Calculated properties

Within SevenNet-l3i5 (machine-learned potential), orthorhombic SnS [No. 62] is found to have an atomic volume of 25.5 Å^3/atom. When it is measured, the volume is 24.54 Å³/atom (diffraction).
Within DFT-PBEsol, TaSi4CGe4 [Cm] is found to have an atomic volume of 18.9 Å^3/atom.
Within PET-MAD-S 1.6 (machine-learned potential), orthorhombic V₃TaSi₃Ge [No. 25] is found to have an atomic volume of 13.9 Å^3/atom.
tetragonal TaLuO₄ [No. 115] was studied in DFT (r2SCAN), where its atomic volume equals 11.1 Å^3/atom. As measured, TaLuO4 (P2/c) has a volume of 11.92 Å³/atom (diffraction).
Within DFT-PBE, Nb4FeP [P4/mcc] is found to have an atomic volume of 16.0 Å^3/atom.
Within PET-OMat-S (machine-learned potential), rhombohedral LiNiMn₂Sb₂ [No. 160] is found to have an atomic volume of 18.1 Å^3/atom.
rock-salt GeSe [Fm-3m] was studied in rev-vdW-DF2, where its atomic volume equals 22.4 Å^3/atom. In the lab, GeSe (Pnma) shows a volume of 22.91 Å³/atom (diffraction).
Within PET-OMat-S (machine-learned potential), Li16Nb2N8O [R-3] (-1.6% biaxial strain in the (0001) plane) is found to have an atomic volume of 9.6 Å^3/atom.
Mg2Cd2Te3Se [C2] was studied in DFT-PBEsol, where its atomic volume equals 32.0 Å^3/atom.
orthorhombic PbMoCSn [No. 25] was studied in DFT-PBEsol, where its atomic volume equals 20.9 Å^3/atom.
Within DFT (LDA), diamond cubic Si [Fd-3m] is found to have an atomic volume of 19.8 Å^3/atom. In experiments on it, the volume is 20.02 Å³/atom (diffraction).
Within GFN1-xTB (tight binding), tetragonal AlGaIn₂P₄ [No. 82] ((100) in-plane biaxial strain of +1%) is found to have an atomic volume of 24.0 Å^3/atom.
Within DFT-PBE, SrIn2S4 [Cccm] is found to have an atomic volume of 26.8 Å^3/atom. Experiment gives SrIn2S4 (Fddd) a volume of 25.66 Å³/atom (diffraction).
Within DFT (LDA), monoclinic ordered Al₀.₅Ga₀.₅N [No. 8] is found to have an atomic volume of 10.7 Å^3/atom.
Within DFT-PBE, hexagonal Ag₃Li [No. 194] is found to have an atomic volume of 17.1 Å^3/atom.
orthorhombic PbWO₄ [No. 52] was studied in DFT-PBEsol, where its atomic volume equals 14.0 Å^3/atom. Experiment gives PbWO4 (I41/a) a volume of 14.99 Å³/atom (290 K, diffraction).
Within DFT (r2SCAN), rhombohedral ordered InP₀.₅Sb₀.₅ [No. 160] (+0.75% uniaxial strain parallel to [0001]) is found to have an atomic volume of 30.5 Å^3/atom.
Within PET-OMat-S (machine-learned potential), trigonal Au₃RbPI [No. 156] is found to have an atomic volume of 34.9 Å^3/atom.
AsSbSeTe2 [R3m] was studied in PET-MAD-S 1.6+D3(BJ) (machine-learned potential), where its atomic volume equals 28.7 Å^3/atom.
Within MACE-MPA-0+D3(BJ) (machine-learned potential), MgCdZn2O4 [P3m1] (at 8 GPa) is found to have an atomic volume of 12.4 Å^3/atom.
monoclinic GaIn₄BP₆ [No. 8] was studied in DFT (r2SCAN), where its atomic volume equals 22.1 Å^3/atom.
Within DFT-PBEsol, cubic SnRbCsI₆ [No. 216] is found to have an atomic volume of 42.4 Å^3/atom.
Within DFT-PBEsol, hexagonal Ni₄FeNd [No. 187] (external pressure of 8 GPa) is found to have an atomic volume of 12.8 Å^3/atom.
rhombohedral RuBiO₃ [No. 160] was studied in MACE-MPA-0 (machine-learned potential), where its atomic volume equals 13.5 Å^3/atom.